First-principles data

MgZrRhIn (space group F-43m), Ta atom occupying a Zr lattice site (TaZr), 1 in every 16 substituted by DFT-LDA -> calculated largest eigenvalue gap in the neighborhood of the Fermi level 0.385 eV, calculated highest occupied to lowest unoccupied eigenvalue gap 0.000 eV
ZnInF5 (space group C2/c), Se substituting for F (site 1 of 3), 1 in 20 by HISS -> calculated largest eigenvalue gap in the neighborhood of the Fermi level 3.147 eV, calculated highest occupied to lowest unoccupied eigenvalue gap 3.147 eV, M_tot per cell 1 μ_B, maximum site-projected spin moment 0.644 μ_B
3R-moly disulfide (space group R3m), As atom occupying a S lattice site (AsS) (site 1 of 2), 12.5% As doping by HSE06+D3(BJ) -> calculated largest eigenvalue gap in the neighborhood of the Fermi level 0.686 eV, calculated highest occupied to lowest unoccupied eigenvalue gap 0.000 eV
Li3AlGa2O6 (space group Cm), neutral vacancy on the O sublattice (VO) (site 2 of 4), 36 atoms per supercell by evGW@r2SCAN -> calculated largest eigenvalue gap in the neighborhood of the Fermi level 4.327 eV, calculated highest occupied to lowest unoccupied eigenvalue gap 4.327 eV
CuHg2InS4 (space group Pmn2_1) by HSE -> calculated largest eigenvalue gap in the neighborhood of the Fermi level 0.728 eV, calculated highest occupied to lowest unoccupied eigenvalue gap 0.728 eV
Pb2SnS2Te (space group P-3m1), neutral Te-on-S antisite (TeS), 24 atoms per supercell by HSE -> calculated largest eigenvalue gap in the neighborhood of the Fermi level 0.566 eV, calculated highest occupied to lowest unoccupied eigenvalue gap 0.566 eV
trilead tetraoxide (Pb3O4) (space group Pbam), Tl atom occupying a Pb lattice site (TlPb) (site 1 of 2), 16.7% Tl doping by r²SCAN (remark: doubtful: the moment doesn't fit the electron count, so bands are partly filled on this k-mesh) -> calculated largest eigenvalue gap in the neighborhood of the Fermi level 0.965 eV, calculated highest occupied to lowest unoccupied eigenvalue gap 0.000 eV; vs expt.: undoped Pb3O4 (red lead, P42/mbc): band gap 2.25 eV
In4Ga4P7As (space group Cm) by GGA-PBEsol -> calculated largest eigenvalue gap in the neighborhood of the Fermi level 0.574 eV, calculated highest occupied to lowest unoccupied eigenvalue gap 0.574 eV
Sr2Mn2OSe2F2 (space group I4/mmm) by HSE -> calculated largest eigenvalue gap in the neighborhood of the Fermi level 2.748 eV, calculated highest occupied to lowest unoccupied eigenvalue gap 2.748 eV, maximum site-projected spin moment 4.242 μ_B
SrScAgSeTe2 (space group Cmcm), neutral interstitial O (O(i)), 36 atoms per supercell by HSE -> calculated largest eigenvalue gap in the neighborhood of the Fermi level 1.617 eV, calculated highest occupied to lowest unoccupied eigenvalue gap 1.617 eV
ZrW2O8 (space group Pmn21) by MGGAC -> calculated largest eigenvalue gap in the neighborhood of the Fermi level 4.182 eV, calculated highest occupied to lowest unoccupied eigenvalue gap 4.182 eV; vs expt.: ZrW2O8 (P213): band gap 4.0 eV
SnFBr (space group P2_1/m), Cl atom occupying a F lattice site (ClF), 1 in every 12 substituted by vdW-DF2 -> calculated largest eigenvalue gap in the neighborhood of the Fermi level 2.542 eV, calculated highest occupied to lowest unoccupied eigenvalue gap 2.542 eV